Calculated properties

| Formula | Symmetry | Case | Method | Remark | Result | measured |
|---|---|---|---|---|---|---|
| Ni4Ti | I4/m | - | DFT (r2SCAN) | - | compression modulus 211 GPa | - |
| BiAl2SbO8 | Cmmm | (010) surface, 9.8 Å thick | hybrid DFT (HSE06) | - | electron affinity (EA) 6.5 eV | - |
| Zr3PdPt3As4 | Cm | - | hybrid DFT (HSE06) | - | ΔH_f -1.0 eV per atom | - |
| AlIn4P5 | I-4m2 | - | HSEsol | - | calculated minimum direct band gap 1.699 eV; orientationally averaged effective hole mass (harmonic average) 0.221 m_0 | Al0.2In0.8P (P63mc): band gap 1.8 eV (nanostructure, 300 K, broad cathodoluminescence peak assigned to the shell) |
| TaNb4Ge3 | I4/mcm | - | PET-OMAD-S (machine-learned potential) | - | cell volume per atom 16 Å³ per atom | - |
| Ag3RuSc4 | P4/mmm | - | DFT (PBEsol) | - | ΔH_f -0.4 eV per atom | - |
| wurtz-kesterite SnCoLi2S4 | - | substitutional Na impurity at the Li site (site 2 of 2), 1/8 substitution | PBEsol+DMFT | - | maximum dynamically screened moment of a d shell in the paramagnetic state 2.785 μ_B; max. d-shell μ_inst 2.834 μ_B | - |
| AgBrCl | Cm | freestanding sheet, 2L | DFT (r2SCAN) | doubtful | work function φ 6.5 eV | - |
| Sc2RhPd | P4/mmm | (110) surface, 6.8 Å film | hybrid DFT (HSE06) | - | work function φ 3.8 eV | - |
| iridium | R-3m | (0001) surface, 13.3 Å thick | vdW-DF-C09 | - | DOS near E_F (about ±0.2 eV) 1.232 states/eV per atom | - |
| ramsdellite TiO2 | Pnma | Se substituting for O (site 1 of 2), 1 in 16 | DFT (r2SCAN) | - | cell parameter a 9.528 Å; b-axis length 2.985 Å; c lattice constant 5.172 Å; average of the 3 shortest interatomic distances from the doping site 2.461 Å; volume change per atom 8.087 % | - |
| NiTaP | Pnma | (010) surface, 7.1 Å thick | hybrid DFT (HSE06) | - | work function φ 4.5 eV | - |
| Ni5Co | P-6m2 | (11-20) surface, 4.9 Å thick | DFT (PBEsol) | - | net magnetization 0.9 μ_B/atom | - |
| In2Zn2O5 | R3m | (11-20) surface, 6.9 Å thick | HSEsol+SOC | - | electron affinity (EA) 4.3 eV | - |
| Pb6STeSe4 | Cm | - | DFT (r2SCAN) | - | ΔH_f -0.6 eV per atom | - |
| K2CsBr3 | I4/mmm | - | HSEsol | - | Voigt–Reuss–Hill shear modulus 6.93 GPa; VRH-averaged elastic modulus E 17.85 GPa; elastic constant C11 22.70 GPa; elastic constant C12 14.90 GPa; elastic constant C13 4.51 GPa; elastic constant C33 33.28 GPa | - |
| AgPdF4 | P2_1/c | - | SevenNet-l3i5 (machine-learned potential) | - | minimum optical phonon frequency ω_min at the Γ point (imaginary modes negative) 25.83 cm⁻¹ | - |
| Ti5ZrC6 | C2/m | - | DFT (LDA) | - | DOS near E_F (about ±0.4 eV) 0.167 states/eV per atom | - |
| MgCuHfO4 | Imma | - | DFT (PBEsol) | - | DOS near E_F (about ±0.4 eV) 0.545 states/eV per atom; DOS spin polarization near E_F -70.66 %; largest on-site spin moment 0.609 μ_B | - |
| Ru5Rh | Cm | (010) surface, 4.0 Å film | hybrid DFT (HSE06) | - | work function φ 4.4 eV | - |
| In2AlN2P | Imm2 | - | MACE-MPA-0 (machine-learned potential) | - | Voigt–Reuss–Hill shear modulus 34.52 GPa; VRH-averaged elastic modulus E 92.98 GPa; VRH Poisson's ratio 0.347; isotropic aggregate V_P 5.330 km/s; transverse wave speed c_T in a polycrystalline solid 2.581 km/s; Debye temperature from elastic wave velocities 336.8 K | - |
| ZrTl2Se3 | P2_1/m | (010) surface, 6.0 Å thick | HSE03 | - | calculated minimum direct band gap 1.974 eV | - |
| L12 AgPt3 | Pm-3m | (311) surface, 5.9 Å thick | optB88-vdW | - | calculated E_g 0.0 eV | - |
| Cu5Pd7 | - | (100) slab, ~7 Å slab cut parallel to {10-10} of the hexagonal parent structure, with Ni occupying the outermost Cu sites | DFT (PBEsol) | - | average distance from each atom to its closest neighbor 2.536 Å; thickness t measured between outermost atomic centres 5.508 Å; substituent–host nearest-neighbor distance in the film 2.441 Å | - |
| Mo3W2Nb4 | P-3m1 | (11-20) surface, 6.8 Å thick | HISS | - | work function φ 4.8 eV | - |
| Y3MgO | R-3m | - | DFT (LDA) | - | DOS near E_F (about ±0.4 eV) 0.742 states/eV per atom | - |
| Hf4SiC2 | Cmcm | - | DFT (LDA) | doubtful: it includes the strain energy of another functional's geometry | ΔH_f -0.9 eV per atom | - |
| SnCu2MgSe4 | Pmn2_1 | - | DFT (PBEsol) | without LO-TO splitting | maximum zone-center phonon frequency (no LO-TO splitting) 286 cm⁻¹ | - |
| V2IrTe6 | C2/m | (100) surface, 9.6 Å film | DFT (LDA) | doubtful: it includes the strain energy of another functional's geometry | specific surface energy 0.8 J m-2 | - |
| Ag3LaSb2 | P-3m1 | (10-10) surface, 16.0 Å thick | PET-OMat-S (machine-learned potential) | - | specific surface energy 0.6 J m-2 | - |
| Rh4IrNb5 | P4/mmm | (101) surface, 8.4 Å thick | EV93 | - | work function φ 3.6 eV | - |
| Pd2Te2SeS | P2_1 | (100) surface, 6.1 Å thick | DFT (r2SCAN) | doubtful: it includes the strain energy of another functional's geometry | specific surface energy 0.2 J m-2 | - |